Computed values

Au$_4$CuInSn$_6$ (space group R3), Pt$_\text{Au}$ defect (site 1 of 4), 1 in 8 by r²SCAN → substitution energy -1.01 eV
Co4PdNi (space group P-6m2), (11-20) surface, 3.8 Å film by BEEF-vdW (remark: doubtful: it includes the strain energy of another functional's geometry) → surface energy 2.13 J/m²
Zr2N2Se (space group P63/mmc), Si substituting for N, 1 in 16 by r²SCAN → lattice constant a 3.711 Å, lattice constant c 13.24 Å, mean distance from the doped site to its 4 nearest neighbours 2.537 Å, change in volume per atom 3.129 %
cesium nitrite (space group P3$_1$21), Rb$_\text{Cs}$ defect, 1 in 9 by GGA-PBEsol (remark: doubtful: the cell isn't fully relaxed) → substitution energy 0.13 eV
YPtSi (space group Pnma), Hf substituting for Y, 1 in 8 by GGA-PBEsol → density of states within about 0.4 eV of the Fermi level 0.401 states/eV per atom
Sr$_2$Cu$_4$ZnSi$_3$ (space group P$\bar{4}$m2), Vac$_\text{Si}^{×}$ defect (5-fold site), 30-atom cell by HSE → density of states within about 0.4 eV of the Fermi level 0.328 states/eV per atom
Sc$_3$GeS$_2$, (001)-oriented slab, about 11 Å thick ({110} on the underlying cubic axes), with Ga for the outermost Sc by r²SCAN → density of states within about 0.2 eV of the Fermi level 0.327 states/eV per atom
Ag2HgSnSe4 (space group Pmn21), Bi substituting for Ag, 1 in 8 by DFT-LDA (remark: doubtful: it includes the strain energy of another functional's geometry) → substitution energy 0.92 eV
SrCoGe$_2$ (space group R$\bar{3}$m), (11$\bar{2}$0) facet, 6.0 Å film by r²SCAN (remark: doubtful: the cell isn't fully relaxed) → magnetic moment 0.39 μB per atom
Mg$_3$ZnO$_4$ (space group Cm), (010) facet, 6.6 Å film by HISS → electron affinity 2.20 eV
SnI$_2$O$_6$F$_2$ (space group P2$_1$), 2D slab, 1 layer by rVV10 → calculated smallest direct gap 3.189 eV; vs experiment: bulk SnI2O6F2 (P21): band gap = 4.08 eV
SrScAs (space group P4/nmm), (100) surface, 10.6 Å film by r²SCAN → mean distance to the nearest neighbour 2.877 Å, distance between the film's outermost nuclei 8.990 Å, shortest distance between two atoms 2.639 Å
tungsten diarsenide (space group C2/m), Co$_\text{W}$ defect, 1 in 12 by r²SCAN → density of states within about 0.4 eV of the Fermi level 0.373 states/eV per atom
RbMnVBr$_6$ (space group P312), (11$\bar{2}$0) facet, 10.0 Å film by vdW-DF-cx → largest spin moment on one atom 4.631 μB
Sn4SbAs2 (space group I-42m) by PET-OMat-S (machine-learned potential) → formation energy 0.00 eV per atom
SnAu (space group Pm-3m) by MS0 → density of states within about 0.2 eV of the Fermi level 0.415 states/eV per atom, mean Fermi velocity 13.23 10⁵ m/s
TiSnSe$_2$Te$_2$ (space group P2/m) by r2SCAN-L (remark: doubtful: it includes the strain energy of another functional's geometry) → formation energy -0.60 eV per atom
Ag$_5$In$_2$Sn (space group Pmmm), Zn$_\text{In}$ defect, 25% Zn by r²SCAN → density of states within about 0.4 eV of the Fermi level 0.292 states/eV per atom
W$_3$Cr (space group Fm$\bar{3}$m), (110) facet, 4.4 Å film by vdW-DF-cx (remark: doubtful: it includes the strain energy of another functional's geometry) → surface energy 3.60 J/m²
Ta$_2$CuPtPd$_{12}$ (space group I4/mmm) by PET-OMAD-S (machine-learned potential) → elastic constant C44 110.5 GPa, highest zone-centre vibration of the computed cell 216.4 cm⁻¹, Poisson's ratio (Hill average) 0.329, longitudinal speed of sound in a polycrystal 4.819 km/s, transverse speed of sound in a polycrystal 2.433 km/s, elastic Debye temperature 332.4 K
TiCuAl (space group Amm2) by HSE → density of states within about 0.4 eV of the Fermi level 0.357 states/eV per atom, spin polarisation near the Fermi level -2.41 %, largest spin moment on one atom 1.286 μB
Ca$_4$Cu$_3$Al (space group Pmm2) by r²SCAN → density of states within about 0.4 eV of the Fermi level 0.626 states/eV per atom
Ag$_2$CuAl (space group P4mm), Sn$_\text{Al}$ defect, 1 in 8 by GGA-PBEsol → density of states within about 0.4 eV of the Fermi level 0.251 states/eV per atom
BaRu2BP (space group I4mm), (100) surface, 4.0 Å film by TM (remark: doubtful: it includes the strain energy of another functional's geometry) → surface energy 1.89 J/m²
LaH$_2$Cl (space group R$\bar{3}$m), 2D slab, 2 layers by HISS → ionization energy 7.02 eV
Ca5LaN4 (space group C2/m), (100) surface, 15.2 Å film by HSE (remark: doubtful: it includes the strain energy of another functional's geometry) → surface energy 0.59 J/m²
Hf$_2$ZrAgN (space group P2/m), P$_\text{N}$ defect, 1 in 6 by GGA-PBEsol → substitution energy 3.48 eV
Ga$_2$SeS (space group Pmn2$_1$), 2D slab, 1 layer by sX-LDA → electron affinity 3.94 eV
Fr$_2$Zn$_2$Te$_3$ (space group C2/m) by mBEEF (remark: doubtful) → hole mass (harmonic mean over directions) 1.044 m_e
Mn$_3$Fe$_3$Ni (space group R3m), Mn$_\text{Ni}^{×}$ defect, 28-atom cell by r²SCAN (remark: doubtful: the cell may not be fully relaxed) → density of states within about 0.4 eV of the Fermi level 0.816 states/eV per atom, spin polarisation near the Fermi level -24.29 %, net spin moment of the cell 78.51 μB, largest spin moment on one atom 3.550 μB
KB$_2$SbO$_6$ (space group R$\bar{3}$), Mo$_\text{Sb}$ defect, 1 in 4 by r²SCAN → net spin moment of the cell 1 μB, largest spin moment on one atom 0.632 μB
RbClF (space group I4/mmm), (110) facet, 8.4 Å film by MS-PBEl → electron affinity 2.34 eV